## TaNb₃C₄ (P2₁/m), at a pressure of 3 GPa
r2SCAN results
atomic volume: 11 Å³ per atom

## Sc₄CuAuAg₆ (I4mm)
vdW-DF3-opt1 results
formation energy per atom: -0.4 eV per atom

## CrInTe₄ (P2/m), -3% [010] uniaxial strain
PBEsol results
a: 5.832 Å
lattice parameter b: 3.748 Å
lattice parameter c: 7.482 Å
mass per unit volume: 6.954 g/cm³
mean nearest-neighbour (NN) spacing: 2.694 Å
minimum distance from Te to its nearest neighbors: 2.621 Å

## Mn₃P (I4̄)
SevenNet-l3i5 (machine-learned potential) results
formation energy per atom: -0.4 eV per atom

## Zn₂Ge₂PAs₃ (Fmm2)
PBEsol results
calculated Eg: 0.0 eV

## W₂S₂SeTe (P3m1)
r2SCAN+D3(BJ) results
atomic volume: 20 Å³ per atom

## gallium(III) antimonide (Pa3̄), (111) in-plane biaxial strain of +1.6%
r2SCAN results
a: 7.573 Å
mass per unit volume: 5.859 g/cm³
mean nearest-neighbour (NN) spacing: 2.639 Å
minimum distance from Ga to its nearest neighbors: 2.633 Å
maximum first-shell Ga–neighbour separation r_max: 2.743 Å
strain perpendicular to the (111) plane: -0.831 %
measured: unstrained GaSb (F-43m): density 5.6137 g/cm³ (single crystal, 298 K)

## RuCu₃Al₄ (P4/mmm)
TM results
atomic volume: 13 Å³ per atom

## B1 rubidium fluoride, +1% [110] uniaxial strain
PBEsol results
mass per unit volume: 3.923 g/cm³
mean nearest-neighbour (NN) spacing: 2.800 Å
minimum distance from F to its nearest neighbors: 2.800 Å
maximum first-shell F–neighbour separation r_max: 2.810 Å
mean lateral strain ε_lat: -0.338 %
measured: unstrained RbF (NaCl structure, Fm-3m): density 3.844 g/cm³ (298 K, X-ray density, X-ray diffraction)

## MgSc₂Se₂S₂ (C2)
r2SCAN results
mass per unit volume: 2.868 g/cm³
mean nearest-neighbour (NN) spacing: 2.486 Å
a: 12.89 Å
lattice parameter b: 5.768 Å
lattice parameter c: 5.828 Å
lattice parameter β (conventional cell): 116.0 deg

## ZnHgSe2 (P-4m2)
PBEsol+D3(BJ) results
formation energy per atom: -0.3 eV per atom

## C₇H₇ClO₄ (P1̄), at a pressure of 0.5 GPa
mBJ results
remark: doubtful
orientationally averaged effective hole mass (harmonic average): 4.325 m_e

## Ba₂TiSnO₆ (P4/mmm), +5.4% shear deformation between [001] and [110]
PBEsol results
calculated lowest direct bandgap: 2.865 eV

## B2 VRu (Pm-3m)
r2SCAN results
bulk modulus B0: 273 GPa

## IrAuS₄ (P2/m), (001) in-plane biaxial strain of +0.75%
r2SCAN results
remark: doubtful
conduction-band effective mass: 0.48 m_e

## AuZn2Ge (P4/mmm)
PBEsol results
remark: without LO-TO splitting
highest optical phonon frequency at Γ: 187 cm⁻¹

## RuAl₂ (I4/mmm)
PBEsol+DMFT results
maximum dynamically screened moment of a d shell in the paramagnetic state: 0.042 μB
maximum instantaneous local moment of a d shell: 1.383 μB
quasiparticle mass enhancement: 1.093

## CrAlF6 (P4/mmm), spins parallel
WC results
largest local magnetic moment (spin contribution): 2.707 μB

## SrCaS₂O₈ (R3̄), uniaxially strained by +1.6% along [0001], zero transverse strain
MVS results
conduction-band effective mass: 0.50 m_e

## SnGeSSe (Pmmn)
PBEsol results
a: 3.972 Å
lattice parameter b: 5.649 Å
lattice parameter c: 7.976 Å
mass per unit volume: 5.612 g/cm³
mean nearest-neighbour (NN) spacing: 2.752 Å

## Hf₂Sn (I4/mmm), (001) in-plane biaxial strain of +3%
r2SCAN+SOC results
⟨vF⟩: 3.390 10⁵ m/s
E_strained − E_unstrained: 25.51 meV per atom
⟨σ∥⟩ (tension positive): 6.096 GPa

## Pu₂Au₂In (P4/mbm)
PBEsol results
remark: not the ground state
transverse elastic wave velocity in the polycrystal: 1.422 km/s
θD from elastic constants: 166.1 K

## trilithium vanadate (P2/c)
HSE06 results
atomic volume: 8 Å³ per atom
measured: Li3VO4 (Pmn21): volume 10.65 Å³/atom (diffraction)

## TbPtSb (F4̄3m)
r2SCAN results
atomic volume: 24 Å³ per atom